First-principles data

crystal & symmetry & system & measured & method & remark & result \\
\hline
CoIrSb2O8 & P-1 & +1.5% biaxial strain in the (010) plane & - & r²SCAN & - & density of states N(E) averaged over approximately E_F ± 0.4 eV 0.458 states/eV per atom; energy difference ΔE with respect to the unstrained lattice 2.352 meV/atom; avg. in-plane stress (+ = tension) 2.433 GPa \\
Sr6LiMgIn4 & #12 & -1.5% uniaxial deformation along [100], cell otherwise fixed & - & GGA-PBEsol & - & density of states N(E) averaged over approximately E_F ± 0.4 eV 0.710 states/eV per atom \\
MgV2O4 & #63 & - & MgV2O4 (tetragonally distorted spinel, I-4m2): ordered moment 0.47 μB (for V, neutron diffraction) & GGA-PBEsol & not the ground state & density of states N(E) averaged over approximately E_F ± 0.4 eV 0.608 states/eV per atom; spin polarization P close to the Fermi level 73.34 %; G_VRH 90.71 GPa; Hill-averaged Young's modulus 236.6 GPa; maximum local spin moment 1.244 μB; ν_H 0.304 \\
Sr2HfZrP4 & #10 & P2/m configuration, 46% heteroatomic pairs & - & r²SCAN & - & density of states N(E) averaged over approximately E_F ± 0.4 eV 0.118 states/eV per atom \\
Pd7Ge3Si & #187 & - & - & r²SCAN & - & density of states N(E) averaged over approximately E_F ± 0.4 eV 0.388 states/eV per atom \\
Zr3Ni4Ge4 & #71 & - & - & SCAN+rVV10 & - & density of states N(E) averaged over approximately E_F ± 0.4 eV 0.401 states/eV per atom \\
BaAlAsPO8 & #156 & +1.8% [1-100]/[0001] shear strain & - & AM05 & - & density of states N(E) averaged over approximately E_F ± 0.4 eV 0.528 states/eV per atom \\
PdNi5Te6Se2 & #160 & biaxially strained by +1% in the (0001) plane & - & GGA-PBEsol & - & density of states N(E) averaged over approximately E_F ± 0.4 eV 0.609 states/eV per atom; energy difference ΔE with respect to the unstrained lattice 1.340 meV/atom; avg. in-plane stress (+ = tension) 1.125 GPa \\
Pd4Co4Si3Ge & #107 & lattice fixed to that of Pd4Pt4Si3Ge & - & HISS & - & density of states N(E) averaged over approximately E_F ± 0.4 eV 0.344 states/eV per atom; spin polarization P close to the Fermi level -9.75 %; maximum local spin moment 1.702 μB \\
W2MoCo2Ni7 & #12 & biaxially strained by -3% in the (010) plane & - & r²SCAN & - & density of states N(E) averaged over approximately E_F ± 0.4 eV 0.962 states/eV per atom; energy difference ΔE with respect to the unstrained lattice 26.84 meV/atom; avg. in-plane stress (+ = tension) -11.15 GPa \\
Zr3PtNiAgAl3 & #174 & - & - & GGA-PBEsol & - & density of states N(E) averaged over approximately E_F ± 0.4 eV 0.587 states/eV per atom \\
YLuCr2O8 & I-4m2 & spins alternating (001) planes & - & GGA-PBEsol & - & density of states N(E) averaged over approximately E_F ± 0.4 eV 0.440 states/eV per atom; maximum local spin moment 0.805 μB; total energy with respect to the ferromagnetically initialized calculation 32.24 meV per Cr atom \\
Ag2BiSbSe4 & Cmme & - & - & r²SCAN & - & density of states N(E) averaged over approximately E_F ± 0.4 eV 0.162 states/eV per atom \\
HfIrSn & #62 & - & - & BLYP & - & density of states N(E) averaged over approximately E_F ± 0.4 eV 0.478 states/eV per atom \\
Mn2Fe3Ge & #194 & - & - & HSE12s & - & density of states N(E) averaged over approximately E_F ± 0.4 eV 0.425 states/eV per atom; spin polarization P close to the Fermi level -59.50 %; maximum local spin moment 4.443 μB \\
Ge5SnSe4Te2 & #25 & - & - & DFT-LDA & - & density of states N(E) averaged over approximately E_F ± 0.4 eV 0.320 states/eV per atom \\
Ta11Cr & Cmmm & - & - & r²SCAN & - & density of states N(E) averaged over approximately E_F ± 0.4 eV 1.207 states/eV per atom \\
NiAu7 & #139 & - & - & BEEF-vdW & - & density of states N(E) averaged over approximately E_F ± 0.4 eV 0.448 states/eV per atom \\
Mo3GaC2 & #194 & - & - & GGA-PBEsol & - & density of states N(E) averaged over approximately E_F ± 0.4 eV 0.672 states/eV per atom \\
TiNiCo6 & I4/mmm & - & - & WC & - & density of states N(E) averaged over approximately E_F ± 0.4 eV 1.112 states/eV per atom; spin polarization P close to the Fermi level -52.30 %; maximum local spin moment 1.415 μB \\
Pt2CoPdNi4Si4 & #38 & +1% biaxial (001) strain at constant perpendicular cell length & - & r²SCAN & - & density of states N(E) averaged over approximately E_F ± 0.4 eV 0.355 states/eV per atom; energy difference ΔE with respect to the unstrained lattice 3.402 meV/atom; avg. in-plane stress (+ = tension) 4.349 GPa \\
MgAgZn2Te4 & #40 & lattice fixed to that of MgAgZn2Se4 & - & rev-vdW-DF2 & - & density of states N(E) averaged over approximately E_F ± 0.4 eV 0.282 states/eV per atom \\
NiIn5 & #140 & biaxially strained by -1.5% in the (001) plane & - & DFT-LDA & - & density of states N(E) averaged over approximately E_F ± 0.4 eV 0.372 states/eV per atom \\
TaNb2Mn3 & #139 & - & - & GGA-PBEsol & - & density of states N(E) averaged over approximately E_F ± 0.4 eV 0.459 states/eV per atom \\
In2Au4SbBi & Fmmm & - & - & HSE & - & density of states N(E) averaged over approximately E_F ± 0.4 eV 0.310 states/eV per atom \\
ordered NbTe0.25S1.75 & #156 & +1.12% [11-20]/[0001] shear strain & - & DFT-LDA & - & density of states N(E) averaged over approximately E_F ± 0.4 eV 0.549 states/eV per atom \\
Fe2Rh8Zn2SnPb3 & I4/mmm & +1.6% uniaxial strain along [001] & - & HSE12s & doubtful: the run may have ended in a false, metastable or unconverged electronic or spin state & density of states N(E) averaged over approximately E_F ± 0.4 eV 0.293 states/eV per atom; spin polarization P close to the Fermi level -27.03 %; maximum local spin moment 3.806 μB \\
PbSi5 & #42 & pressurized to 1 GPa & - & r²SCAN & - & density of states N(E) averaged over approximately E_F ± 0.4 eV 0.091 states/eV per atom \\
Sn2SbTeSe3 & #5 & - & - & vdW-DF-C09 & - & density of states N(E) averaged over approximately E_F ± 0.4 eV 0.356 states/eV per atom \\
C10H12Cl2AgN4O2 & #2 & - & - & SOGGA & doubtful: the average over energy may be far from the value at the Fermi level itself, and can even change the other way & density of states N(E) averaged over approximately E_F ± 0.4 eV 0.088 states/eV per atom \\
PI5 (phosphorus(V) iodide) & #129 & - & - & DFT-LDA & doubtful & density of states N(E) averaged over approximately E_F ± 0.4 eV 0.747 states/eV per atom \\
AgAu8In3 & #160 & - & - & BLYP & - & density of states N(E) averaged over approximately E_F ± 0.4 eV 0.406 states/eV per atom \\